Computed values

Within PBEsol, tetragonal Al5As4Sb (I-4m2) (under uniaxial strain of +0.5% in the [001] direction) (remark: without LO-TO splitting) is found to have a highest phonon wavenumber at q = 0 (without LO–TO splitting) of 374 cm^-1. trigonal NaLiMgTe2 (P3m1) was studied in PET-OMat-S (machine-learned potential) (remark: without LO-TO splitting), where its highest phonon wavenumber at q = 0 (without LO–TO splitting) equals 304 cm^-1. Within PBEsol, tetragonal Hf2AuCu (P4/mmm) (remark: without LO-TO splitting) is found to have a highest phonon wavenumber at q = 0 (without LO–TO splitting) of 147 cm^-1. cubic CoPt3Si8 (Pm-3m) was studied in LDA (remark: without LO-TO splitting), where its highest phonon wavenumber at q = 0 (without LO–TO splitting) equals 436 cm^-1. monoclinic Na3EuBi2S6 (C2/m) was studied in r2SCAN (remark: without LO-TO splitting), where its highest phonon wavenumber at q = 0 (without LO–TO splitting) equals 249 cm^-1. vacancy-ordered double perovskite Cs2HfBr6 (Fm-3m) was studied in HSE06 (remark: without LO-TO splitting), where its highest phonon wavenumber at q = 0 (without LO–TO splitting) equals 199 cm^-1. Within r2SCAN+D3(BJ)-ATM, trigonal SiS2 (P3_221) (at 4.5 GPa) (remark: without LO-TO splitting) is found to have a highest phonon wavenumber at q = 0 (without LO–TO splitting) of 572 cm^-1. In experiments on SiS2 (bulk chain structure of edge-sharing tetrahedra, Ibam) at ambient pressure, the highest zone-centre phonon is 630 cm⁻¹ (Raman). Within PBEsol, rhombohedral Cd3Mg2Se5 (R3m) (+2.4% shear, axes [1-100] and [11-20]) (remark: without LO-TO splitting) is found to have a highest phonon wavenumber at q = 0 (without LO–TO splitting) of 303 cm^-1. Within EAM (force field), Ti2PtNiAl2 (P-6m2) (remark: without LO-TO splitting) is found to have a highest phonon wavenumber at q = 0 (without LO–TO splitting) of 319 cm^-1. rhombohedral In2Al2PSb3 (R3m) was studied in r2SCAN (remark: without LO-TO splitting), where its highest phonon wavenumber at q = 0 (without LO–TO splitting) equals 412 cm^-1. Within PBEsol, KLu2FeS6 (R-3) (remark: without LO-TO splitting) is found to have a highest phonon wavenumber at q = 0 (without LO–TO splitting) of 349 cm^-1. Within SevenNet-0 (machine-learned potential), PbTiTeO6 (P312) (remark: without LO-TO splitting) is found to have a highest phonon wavenumber at q = 0 (without LO–TO splitting) of 617 cm^-1.